First-principles data

Within PBE, Ga3AlO6 (space group R3) is found to have an average volume per atom of 9.8 Å³/atom.
Within PBEsol, manganese telluride (space group Fm-3m) (remark: not the ground state) is found to have an average volume per atom of 21.7 Å³/atom. In experiments on MnTe (P63/mmc), the volume is 25.25 Å³/atom (diffraction).
indium phosphide was studied in MACE-MPA-0 (machine-learned potential), where its average volume per atom equals 26.7 Å³/atom. As measured, it has a volume of 25.03 Å³/atom (diffraction).
Within r2SCAN, BaAlGa intermetallic (space group P-6m2) is found to have an average volume per atom of 30.0 Å³/atom.
Within PBEsol, cadmium mercury zinc telluride (Cd<sub>2</sub>HgZnTe<sub>4</sub>) (space group P3m1) (P3m1 site ordering, fraction of unlike pairs = 40%) is found to have an average volume per atom of 32.7 Å³/atom.
Within rev-vdW-DF2, SnGeSeTe (space group Pmn21) (+2% uniaxial strain along [001]) is found to have an average volume per atom of 28.0 Å³/atom.
Within MACE-MPA-0 (machine-learned potential), Pd2NiAg2Cu7 (space group Pmm2) is found to have an average volume per atom of 13.5 Å³/atom.
Within PET-OMat-S (machine-learned potential), MgZnAsCl (space group P3m1) is found to have an average volume per atom of 27.1 Å³/atom.
KFe2BiAs (space group I4mm) was studied in MACE-MPA-0 (machine-learned potential), where its average volume per atom equals 22.6 Å³/atom.
Ta3GeO8 (space group I-42m) was studied in PBE, where its average volume per atom equals 11.6 Å³/atom.
manganese (space group Im-3m) was studied in PBE (remark: not the ground state), where its average volume per atom equals 10.9 Å³/atom. In experiments on Mn (I-43m), the volume is 12.21 Å³/atom (298 K, diffraction).
Within LDA, In2TeS (space group Ama2) is found to have an average volume per atom of 26.7 Å³/atom.